crystal	symmetry	experiment	theory	computed band gap [eV]
W15Te6Se10S14	No. 8	-	HSE06+D3	0.9
RbTe2O6	No. 12	-	r²SCAN	1.7
Cs3Rb5S4H4I4	No. 75	-	r²SCAN+rVV10	3.9
HgMg3Po4	No. 31	-	HSE06	1.1
TaPtLaO6	No. 149	-	HSE06	3.9
CuAlAs2	P-421m	-	r²SCANh	1.0
Y2Sr9O12	No. 65	-	HSE06	4.6
Hg2GeTe4	No. 82	band gap = 0.4 eV (polycrystal, Goldsmid-Sharp estimate from the measured Seebeck maximum)	HSE06	0.8
BeCuSe2	No. 122	-	r²SCAN	0.0
ZnRu4Si3	No. 115	-	r²SCAN	0.0
NbTi2CN2	No. 186	-	r²SCAN	0.0
AgCu3P8	No. 7	-	HSE06	1.5
SnO	No. 159	SnO (P4/nmm): band gap = 0.7 eV (indirect, approximate)	TASK	2.7
Sn2Y	No. 63	-	vdW-DF-cx	0.0
GaRa3N3	No. 63	-	r²SCAN	0.5
BaNa2S4	No. 140	-	r²SCAN+rVV10	1.8